Crystal & Symmetry & Method & Remark & Result & observed \\
\hline
LiCrGe2O6 & C2/c & r²SCAN+U & - & G-modulus 59 GPa; modulus of elasticity 151 GPa & - \\
CrNbO4 & C2/m & r²SCAN+U & without scattering by spins & a-axis lattice thermal conductivity κ_lat at 300 K (r2SCAN+U, phonon BTE) 17.95 W m⁻¹ K⁻¹; b-axis κL at 300 K from the phonon BTE with r2SCAN+U 28.58 W m⁻¹ K⁻¹; κph ∥ c (300 K, BTE, r2SCAN with Hubbard U) 18.62 W m⁻¹ K⁻¹; largest principal value of the r2SCAN+U BTE lattice thermal conductivity tensor at 300 K 28.58 W m⁻¹ K⁻¹; orientation-averaged κph at 300 K with all elements monoisotopic (Boltzmann transport, r2SCAN with a Hubbard U correction) 21.62 W m⁻¹ K⁻¹ & - \\
La2In3Sn3 & P4mm & r²SCAN & - & ratio of the second-largest to the largest principal plasma energy 1; integrated solar absorptance A_sol of an optically flat surface 28 %; luminous transmittance in daylight (10 nm film) 20 %; negative of the ratio of the real to the imaginary part of the permittivity at 633 nm 0.77; reflectance R at λ = 633 nm 72 %; absolute reflectance anisotropy between polarizations at 633 nm 2 points & - \\
MgCd2Te3 & Cc & r²SCAN+rVV10 & - & total (electronic + ionic) dielectric constant 9.2 & - \\
Ta7W5 & P4/mmm & r²SCAN & - & total magnetic moment per atom 0.00 μ_B/atom & - \\
Zr6FeGa2 & P-62m & r²SCAN & - & total magnetic moment per atom 0.00 μ_B/atom & - \\
geikielite (MgTiO3) & R-3 & HSE & - & κL along a at 300 K (HSE06, BTE) 11.46 W m⁻¹ K⁻¹; phononic thermal conductivity κph parallel to the crystallographic b axis at 300 K from the BTE at the HSE06 level 11.46 W m⁻¹ K⁻¹; HSE06 lattice thermal conductivity κ_lat in the c direction at 300 K from the phonon Boltzmann equation 10.47 W m⁻¹ K⁻¹; Λ50 at 300 K (phonon BTE, HSE06) 43.7 nm; average lattice thermal conductivity without isotope scattering at 300 K from the Boltzmann transport equation using HSE06 11.25 W m⁻¹ K⁻¹; fractional four-phonon scattering rate Γ4/Γ_tot of heat-carrying phonons at 300 K from the HSE06 Boltzmann transport equation (BTE) 4.6 % & thermal conductivity 6.7 W/(m K) (ceramic, 298 K, 1.7% porosity) \\
Pb2CrO5 & C2/m & r²SCAN0 & - & high-frequency dielectric constant 4.35; lowest zone-centre optical mode frequency 40 cm⁻¹; highest phonon frequency at Γ with the non-analytical term correction 1011 cm⁻¹ & - \\
rock-salt CdS & Fm-3m & r²SCAN+rVV10, harmonic & - & minimum optical phonon frequency at q = 0 (r2SCAN, imaginary given as negative) 149 cm⁻¹; largest vibrational wavenumber at the Brillouin-zone centre (r2SCAN, LO shift omitted) 149 cm⁻¹; lowest wavenumber of the cell-doubling phonons calculated with r2SCAN (negative if imaginary) 58 cm⁻¹; frequency of the leading phonon instability in r²SCAN (negative, 0 if no mode is unstable) 0 cm⁻¹; maximum phonon energy ħω_max (r²SCAN) 283 cm⁻¹; average phonon frequency (r2SCAN) 147 cm⁻¹ & CdS (F-43m): highest zone-centre phonon 246 cm⁻¹ (film, 4.1 nm, 100 K, in situ resonant Raman) \\
Ag2HgGeTeS3 & Cm & HSE & - & calculated direct gap Eg^dir 0.90 eV; density 5.84 g/cc; decomposition energy (negative if stable) 41 meV per atom & - \\
Ta2Se2S & P21/m & r²SCAN & - & density 9.33 g/cc; decomposition energy (negative if stable) 28 meV per atom; cohesive energy of the solid 5.74 eV per atom; Fermi-level density of states 0.45 per eV per atom & - \\
Be2GeSiN4 & Pc & r²SCAN & - & atomic volume 8.8 Å^3/atom & - \\